Crystal, Symmetry, Case, experiment, Functional, Remark, Result
AlTaO4, P2/c, -, -, DFT (PBEsol), -, minimum nearest-neighbour distance 1.894 angstrom
ordered Ge₀.₇₅Si₀.₂₅O₂, No. 3, "bismuth substituting for germanium (site 1 of 3), 1/6 substitution", -, mBJ, -, largest local magnetic moment (spin contribution) 0.208 μ_B
vacancy-ordered double perovskite Cs₂PtI₆, -, -, volume 38.59 Å³/atom (diffraction), r2SCAN meta-GGA, -, atomic volume 43.0 Å³ per atom
MoSeTe, No. 186, "two-dimensional crystal, 4-layer", -, PBE+D3(BJ), doubtful, WF 3.39 eV
HfWTe8, P422, -, -, PET-OMat-S (machine-learned potential), without LO-TO splitting, highest Γ-point phonon frequency 171 1/cm
PdTaNbSe6, Cm, -, -, rev-vdW-DF2, -, density of states N(E) averaged over approximately E_F ± 0.2 eV 0.169 states/eV per atom
Cs₂PdHgICl₅, No. 107, -, -, SevenNet-0 (machine-learned potential), -, largest normal-mode wavenumber at the simulation cell's Brillouin-zone center 284.7 1/cm
Sb4S3Te3, -, sheet, -, HSE06 hybrid DFT, -, calculated largest E_g near the Fermi energy 1.243 eV; calculated HOMO-LUMO energy gap ΔE_HL 1.243 eV
rock-salt YN, Fm-3m, "(001) surface, 9.8 Å film", bulk YN (Fm-3m): band gap 1.5 eV, HSE06@PBE, -, calculated band gap 1.40 eV
CoCuGa3, P3m1, "Ir substituting for Co, 1 in 6", -, DFT-LDA, -, density of states N(E) averaged over approximately E_F ± 0.4 eV 0.329 states/eV per atom
BaAg₂TiS₄, No. 23, -, -, r2SCAN meta-GGA, -, atomic volume 24.2 Å³ per atom
ordered InP₀.₅As₀.₅ (110) surface, No. 122, 17.2 Å thick, -, DFT (PBEsol), -, IP 4.94 eV
Cu₂FeSnS₄, No. 42, -, -, HSEsol, -, largest local magnetic moment (spin contribution) 3.270 μ_B
GaAlS₃, No. 161, -, -, PET-OMat-S (machine-learned potential), -, heat of formation -0.75 eV/atom
NaLaO₂, No. 166, -, -, DFT (PBEsol), -, heat of formation -2.65 eV/atom
Hf₂CSn MAX phase, No. 194, "nitrogen substituting for carbon, 1/8 substitution", -, TPSS, doubtful, density of states N(E) averaged over approximately E_F ± 0.4 eV 0.320 states/eV per atom